Calculations on Rh3CoSb4S4 (space group No. 146) with r2SCAN meta-GGA yield a volume of 18.1 A^3/atom.
With r2SCAN meta-GGA, we obtain for Sr2AuSb (space group Fm-3m) a bulk modulus B_0 of 41 GPa.
With DFT (PBEsol), we obtain for NiHfSi3 (space group No. 65) (remark: without LO-TO splitting) a highest-frequency Γ mode without LO–TO splitting of 524 cm^-1.
With DFT (PBEsol), we obtain for U2NBiS2 (space group No. 115) a magnetization M of 0.81 Bohr magnetons per atom.
Calculations on ZnKRbTe (space group No. 216) with DFT (PBEsol) yield a static ε_r of 15.2.
With DFT (PBEsol), we obtain for ordered SnS0.25Te0.75 (space group No. 160) a G_VRH of 21.58 GPa, a modulus of elasticity (Hill average) of 54.66 GPa, an elastic constant C11 of 70.39 GPa, an elastic constant C12 of 19.68 GPa, an elastic constant C13 of 31.28 GPa and an elastic constant C33 of 47.51 GPa.
With BEEF-vdW, we obtain for SnCuAu2 (space group No. 160) an electronic DOS in a window of about ±0.2 eV centered on the Fermi energy of 0.368 states/eV per atom and an average electron speed at the Fermi level of 8.999 10⁵ m/s.
With r2SCAN meta-GGA, we obtain for Ti3HfC2Se2 (space group No. 156) a formation enthalpy of -1.27 eV/atom.
With DFT (PBEsol), we obtain for GaPtCo2Ge (space group No. 38) (pressurized to 6 GPa) an electronic DOS in a window of about ±0.4 eV centered on the Fermi energy of 0.931 states/eV per atom and a largest local spin magnetic moment μ_spin of 1.214 μB.
Calculations on D019 SnV3 (space group No. 194) ((0001)-plane biaxial strain: -0.5%) with PET-MAD-S 1.6 (machine-learned potential) yield a volume of 15.3 A^3/atom. In experiments on unstrained SnV3 (P63/mmc), the volume is 15.99 Å³/atom (diffraction).
With DFT (PBEsol), we obtain for AlW5Ti6 (space group No. 71) (+3% axial strain in the [100] direction) a volume of 15.8 A^3/atom.
With MACE-MPA-0 (machine-learned potential), we obtain for CrMg2CaSe4 (space group No. 69) (remark: not the ground state) an elastic Debye temperature θ_D of 341.4 K.